First-principles data

## (100) Ge1 Ni1 Pd1 Si1 surface (Pmn2_1), film thickness 7.0 Å
r2SCAN results
work function φ: 4.59 eV

## (11-20) C1 Si1 surface (R-3m), film thickness 13.9 Å
PBEsol results
work function φ: 4.87 eV
experiment: C1 Si1 (phase not stated): work function 3.5 eV (effective Richardson value, thermionic emission)

## (111) Ni1 Si2 surface (Fm-3m), film thickness 15.6 Å
PBEsol results
work function φ: 4.63 eV
experiment: Ni1 Si2 (Fm-3m): work function 5.03 eV

## (001) rock salt HfN surface, film thickness 13.5 Å
r2SCAN results
work function φ: 2.11 eV
experiment: HfN (Fm-3m): work function 3.7 eV

## (10-10) hcp Y surface (P6_3/mmc), film thickness 15.6 Å
LDA results
work function φ: 3.41 eV
experiment: Y (P63/mmc): work function 3.1 eV (photoelectric measurement)

## (11-20) ordered Hf0.5Zr0.5N surface (P-6m2), film thickness 7.9 Å
WC results
work function φ: 3.25 eV

## B2 CoAl (Pm-3m), (110) surface, 7.9 Å film
PBEsol results
work function φ: 4.96 eV

## S2 Se2 Sn1 Ti1 (C2/m), freestanding sheet, 1-layer slab
r2SCAN results
work function φ: 6.00 eV

## HfZrC2 (P4/mmm), (110) surface, 9.3 Å film
PBE results
work function φ: 3.97 eV

## Mo2 W1, (010) slab, thickness ≈ 9 Å, indexed as {110} in the underlying cubic cell, Ta substituted for the outermost Mo
vdW-DF results
work function φ: 4.38 eV

## (110) Au4 Ti1 surface (I4/m), film thickness 9.1 Å
r2SCAN results
work function φ: 4.92 eV

## Nb1 S2 (P6_3/mmc), freestanding sheet, 3-layer stack
PBEsol results
work function φ: 6.17 eV

## (10-10) Co1 Ni1 Si4 surface (R-3m), film thickness 5.4 Å
LDA results
work function φ: 4.94 eV

## (110) Hg2 K1 surface (Imma), film thickness 8.6 Å
r2SCAN results
work function φ: 2.72 eV

## (10-10) Al3 Pt2 surface (P-3m1), film thickness 7.3 Å
PBEsol results
work function φ: 4.76 eV

## (11-20) ordered In0.5Ga0.5N surface (R-3m), film thickness 4.7 Å
optB88-vdW results
remark: doubtful
work function φ: 4.88 eV

## (11-20) 6R-CaSi2 surface (R-3m), film thickness 7.7 Å
r2SCAN+rVV10 results
work function φ: 3.59 eV

## Co1 Ni1 Si2, (010) slab, slab thickness of about 12 Å, indexed in the ordered cell, Co atoms nearest the surface replaced with Ir
PBE results
work function φ: 4.56 eV

## O4 Sr2 V1, (001) slab, around 13 angstroms thick, outermost strontium swapped out for calcium
r2SCAN results
work function φ: 2.77 eV

## (11-20) Co1 Rh1 surface (R-3m), film thickness 3.9 Å
PBEsol results
work function φ: 4.41 eV

## (111) P1 Ru2 surface (Fm-3m), film thickness 9.5 Å
LDA results
work function φ: 5.03 eV

## (100) Mo5 W1 surface (C2/m), film thickness 15.4 Å
PBEsol results
work function φ: 4.19 eV

## TiNiGe2, (110) film, about 10 Å thick (on the ordered crystal's own axes), with Ir for the outermost Ni
PBE results
work function φ: 4.50 eV

## hcp Rh (P63/mmc), (0001) surface, 19.5 Å film
rSCAN results
work function φ: 5.31 eV
experiment: Rh (Fm-3m): work function 4.98 eV (thermionic)

## (0001) α-Sc surface, film thickness 15.3 Å
PBEsol results
work function φ: 3.55 eV
experiment: Sc (P63/mmc): work function 3.5 eV

## (001) tetragonal WSi2 surface (I4/mmm), film thickness 7.8 Å
optB88-vdW results
work function φ: 4.73 eV
experiment: WSi2 (I4/mmm): work function 4.7 eV (approximate mid-value of reported values)

## InSn (C2/m), (010) surface, 11.5 Å film
PBE results
work function φ: 3.85 eV

## (110) Al2 Co1 Ru1 surface (Fm-3m), film thickness 6.2 Å
PBEsol results
work function φ: 4.84 eV

## (100) Co3 O6 Pd2 Pt1 surface (C2/m), film thickness 19.0 Å
optB88-vdW results
work function φ: 5.50 eV

## (110) Co1 Fe2 Ni1 surface (P4/mmm), film thickness 6.1 Å
r2SCAN results
work function φ: 4.84 eV

## (111) Cu3Au-type Cu3Pt surface, film thickness 6.4 Å
PBEsol results
remark: doubtful: the k-mesh, or the interpolation on it, may be too coarse
work function φ: 5.25 eV

## (110) CsCl-type CoFe surface, film thickness 6.0 Å
WC results
work function φ: 4.72 eV